Formula & Symmetry & Case & Theory & Cell volume per atom [Å³ per atom] & experiment \\
\hline
LiCa2SbO & P4/mmm, No. 123 & - & HSE06 & 19.9 & - \\
ordered Sn0.5Ge0.5 & Pmma, No. 51 & at 2 gigapascals & PET-OMat-S (machine-learned potential) & 28.9 & - \\
K5AuI4 & I4/mmm, No. 139 & - & PET-MAD-S 1.6+D3(BJ) (machine-learned potential) & 41.5 & - \\
GePb9 & R3m, No. 160 & - & r²SCAN & 40.0 & - \\
RhPt3 & Pm-3m, No. 221 & - & r²SCAN & 14.9 & - \\
Ag4AuSn & C2, No. 5 & -3.6% strain applied along the [001] axis & BEEF-vdW & 19.4 & - \\
ordered Mg0.5Zn0.5O & P-6m2, No. 187 & +0.8% strain applied along the [1-100] axis & PET-MAD-S 1.6 (machine-learned potential) & 11.2 & - \\
MoCuNi2 & I4/mmm, No. 139 & - & TM & 11.8 & - \\
Mg3BN3 & P4/mmm, No. 123 & - & r2SCAN0 & 10.5 & Mg3BN3 (P63/mmc): volume 12.46 Å³/atom (diffraction) \\
B2AlInPAs3 & Cm, No. 8 & - & r²SCAN & 18.8 & - \\
MgHfO3 & R32 & - & PET-OMAD-S (machine-learned potential) & 12.1 & - \\
K2AlGaSe4 & I-4 & - & LDA & 26.9 & - \\
SrBiBS4 & C2/m, No. 12 & (100) in-plane biaxial strain of +2.4% & GGA-PBEsol & 23.0 & - \\
Mg5GaSn & P4/mmm, No. 123 & - & PET-OMAD-S (machine-learned potential) & 21.9 & - \\
BaAu2O4 & I41/a & - & r²SCAN & 15.4 & volume 15.14 Å³/atom (diffraction) \\
RbHgAlF6 & P312, No. 149 & - & LDA & 16.5 & - \\